Calculated properties

Sb3O4F (space group P2/c) / HSE06 / calculated bandgap energy: 3.72 eV
Ta3Mo7 (space group C2/m) / r2SCAN / ε2^inter(0.5 eV): 32 / ε2^inter(0.75 eV): 33 / ε2^inter(1 eV): 35 / ε2^inter(1.25 eV): 37 / ε2^inter(1.5 eV): 34 / ε2^inter(2 eV): 23
Ba2PdZn6Ga (space group R-3m) / r2SCAN / ΔEf: -0.33 eV per atom
CuSeO4 (space group C2221, No. 20) / r2SCAN / hole effective density of states (Nv) at 300 K: 1.4e+20 per cm³ / energy offset ΔE to the next same-spin valence band: 0.12 eV / splitting between the highest spin-up and highest spin-down valence states: 0.19 eV
CsAlBP2O8(OH) (space group P21/c, No. 14) / r2SCAN / volume per atom: 12.4 Å³ per atom; vs lab value: volume 12.25 Å³/atom (295 K, diffraction)
Sr3MnAs3 (space group Pnma, No. 62) / r2SCAN+rVV10 / volume per atom: 27.9 Å³ per atom
Ba2CuAl (space group R3m, No. 160) / r2SCAN+rVV10 / spectral width of the indefinite-permittivity range: 0.00 eV / mean imaginary part of the interband dielectric function from 800 to 2500 nm: 33
Ca2Pt2In3Ge (space group Cm, No. 8) / r2SCAN / ε2^inter(0.5 eV): 46 / ε2^inter(0.75 eV): 35 / ε2^inter(1 eV): 32 / ε2^inter(1.25 eV): 22 / ε2^inter(1.5 eV): 21 / ε2^inter(2 eV): 16
TlZrPS5 (space group P-1) / r2SCAN+rVV10 / energy separation ΔE to the next valence band: 0.10 eV
CaYCu10 (space group Pmmm, No. 47) / r2SCAN / calculated bandgap energy: 0.00 eV
Hf3Pd2Si3 (space group Cmcm, No. 63) / r2SCAN / worst-axis resistivity scaling figure of merit ρ0 × λ: 30.8 ×10⁻¹⁶ Ω m²
Rh2O2F3 (space group C2/c, No. 15) / r2SCAN / logarithmic volume derivative of the magnetic moment: 0.10 / bulk modulus: 137 GPa
LuP5O14 (space group C2/c, No. 15) / r2SCAN / volume per atom: 12.6 Å³ per atom; vs lab value: volume 12.52 Å³/atom (298 K, diffraction)
LaNiSn (space group C2/m) / r2SCAN / wavelength of the reflectance dip: 430 nm / reflectance at the local minimum of the reflection spectrum: 42 %
Ca5Ag2Sn5 (space group C2/m, No. 12) / r2SCAN / N(EF): 0.40 per eV per atom
Sr7Mn4O12 (space group P21/c, No. 14) / r2SCAN+U shifted to the HSE06 gap / n(589 nm) at 28° from the a axis: 2.12 / b-axis refractive index at 589 nm: 2.13 / n(589 nm) at 24° from c: 2.21